Simulation summary

Calculations on PbS in P6₃mc with r2SCAN-L yield a CBM effective mass of 0.22 m0. Experimentally, PbS (Fm-3m) has an electron mass of 0.16 m_e (300 K, n-type, 1-17e17 cm-3, apparent Faraday mass assuming spherical energy surfaces, Faraday rotation).
Calculations on MgCu₂Sr₂O₂Se₂ in I4/mmm (pressure: 4 GPa) with HSE06 yield a theoretical E_g of 2.68 eV.
Calculations on Pt₄Ir₃ in Imm2 with SevenNet-0 (machine-learned potential) yield a V/N of 15.3 Å³/atom.
Calculations on ordered Hf₀.₂₅Zr₀.₂₅Ti₀.₅Si₂ in Pm (biaxially strained by -0.8% in the (100) plane) with PBEsol yield a theoretical E_g of 0.00 eV.
With PBEsol, we obtain for Mg2Ni2Si3 in C2/m (at 2 GPa) a DOS within ~0.2 eV of E_F of 0.293 states/eV per atom.
Calculations on AlGaCuAu in F4̄3m with PBEsol yield a softest optical mode frequency at q = 0 (negative if unstable) of 74.92 cm⁻¹.
Calculations on NbMoTe4 in P-3m1 with PBEsol+DMFT yield a largest screened d-shell local moment in the paramagnetic phase of 0.294 μB, a maximum instantaneous local moment of a d shell of 1.798 μB and a QP mass enhancement of 1.167.
Calculations on CdPbF₄ in P4/mmm (pressure: 10 GPa) with HSE06 yield a theoretical E_g of 4.54 eV.
With MACE-MPA-0 (machine-learned potential), we obtain for Al₄NiCoO₈ in F4̄3m (remark: not the ground state) a softest optical mode frequency at q = 0 (negative if unstable) of 174.1 cm⁻¹.
With PBEsol, we obtain for BiSc₂NaO₆ in R3 a shear modulus (VRH average) of 57.02 GPa, a Hill Young's modulus E_H of 148.1 GPa, a single-crystal elastic constant C11 of 215.8 GPa, a single-crystal elastic constant C12 of 103.4 GPa and a single-crystal elastic constant C13 of 73.45 GPa.
With LDA, we obtain for ZrAl₂SrO₆ in R32 (remark: doubtful) a directional harmonic mean hole mass ⟨1/m_h*⟩⁻¹ of 1.144 m0.
With PET-MAD-S 1.6 (machine-learned potential), we obtain for ordered Sn₀.₃₇₅Ge₀.₆₂₅Te in Cm a shear modulus (VRH average) of 19.38 GPa, a Hill Young's modulus E_H of 47.05 GPa, a Poisson's ratio (Hill) of 0.214, a longitudinal wave speed c_L in a polycrystal of 2.967 km/s, an aggregate shear-wave velocity V_S of 1.790 km/s and a θ_D^el of 189.9 K.
Calculations on Sn₂RbAgO₃ in R3̄m with rSCAN yield a CBM effective mass of 1.56 m0.
Calculations on HfSn3O8 in C222 with r2SCAN (remark: doubtful) yield a directional harmonic mean hole mass ⟨1/m_h*⟩⁻¹ of 2.784 m0.
With r2SCAN, we obtain for Au2InAsSe4 in I-4 (on the lattice of Au2GaAsSe4) a CBM effective mass of 0.25 m0.
With r2SCAN, we obtain for Mo₄Ti₃ in I4/mmm (biaxially strained by -0.8% in the (001) plane) a theoretical E_g of 0.00 eV.
With TM, we obtain for Sc₄C₃ in I4̄3d (under biaxial strain of +1.5% in the (001) plane, other dimensions fixed) a theoretical smallest direct gap of 0.476 eV.
Calculations on CH₄N₂O in Pnma with r2SCAN+rVV10 yield a theoretical smallest direct gap of 5.727 eV.
With AM05, we obtain for CrPd6Zn in P4/mmm (spins parallel) a theoretical E_g of 0.00 eV.
With SevenNet-l3i5 (machine-learned potential), we obtain for BiPd₆Sc in P4/mmm a shear modulus (VRH average) of 43.40 GPa, a Hill Young's modulus E_H of 118.3 GPa, a single-crystal elastic constant C11 of 213.7 GPa, a single-crystal elastic constant C12 of 93.43 GPa, a single-crystal elastic constant C13 of 123.5 GPa and a single-crystal elastic constant C33 of 184.2 GPa.
Calculations on ordered Mg₀.₅Zn₀.₅Sc₂Ag in R3̄m with PBEsol+SOC yield a DOS within ~0.2 eV of E_F of 1.077 states/eV per atom.
With HSE06, we obtain for CoFe₄Hf in F4̄3m an E_f of -0.03 eV atom⁻¹.
With PBEsol, we obtain for AgCuCo₆ in Pmm2 (pressure: 10 GPa) a net magnetic moment μ of 1.23 μ_B/atom.
With r2SCAN-L, we obtain for Ir₆Ru₂Cr in C2/m (biaxially strained by +1.6% in the (001) plane) a DOS within ~0.2 eV of E_F of 0.977 states/eV per atom.
With MACE-MPA-0 (machine-learned potential), we obtain for AuLaS₂ in Pnnm a softest optical mode frequency at q = 0 (negative if unstable) of 43.54 cm⁻¹.
Calculations on Mg6SnSiNF in F-43m (-2.4% uniaxial strain along [111], other dimensions held) with r2SCAN yield an energy relative to the unstrained structure of 4.229 meV per atom and a uniaxial tensile stress (negative in compression) of -3.567 GPa.
With revTPSS, we obtain for AlRuCo in I4mm an E_f of -0.26 eV atom⁻¹.
Calculations on MnRu5Ga4 in P4/mmm with MACE-MPA-0 (machine-learned potential) yield a B_0 of 208 GPa.
With r2SCAN, we obtain for Ti₃C₂Si in P6₃/mmc (pressure: 6 GPa) a V/N of 11.7 Å³/atom. In experiments on Ti3C2Si (P63/mmc) at ambient pressure, the volume is 12.06 Å³/atom (diffraction).
Calculations on Ga₂NiCoCa in P4₂/mmc with PBEsol yield an optical reflectivity at a wavelength of 589 nm of 56.59 %, a real part of the complex refractive index at 589 nm of 2.450, an extinction coefficient at 589 nm of 3.267, a real part of the complex refractive index at 193 nm of 1.540, an extinction coefficient at 193 nm of 1.717 and a softest optical mode frequency at q = 0 (negative if unstable) of 77.80 cm⁻¹.
Calculations on Cd3ZnTe2Se2 in Cm (P1 order with 50% unlike pairs) with PET-OMAD-S (machine-learned potential) yield a shear modulus (VRH average) of 16.24 GPa, a Hill Young's modulus E_H of 43.68 GPa, a max. Γ phonon freq. (computed cell) of 203.0 cm⁻¹, a configurational energy (C2 ordering taken as zero) of 1.634 meV per atom, a Poisson's ratio (Hill) of 0.345 and a longitudinal wave speed c_L in a polycrystal of 3.454 km/s.
Calculations on Ga₂Rh₄CrMg in P4/mmm with LDA yield a DOS within ~0.4 eV of E_F of 0.560 states/eV per atom and a maximum local spin moment of 2.383 μB.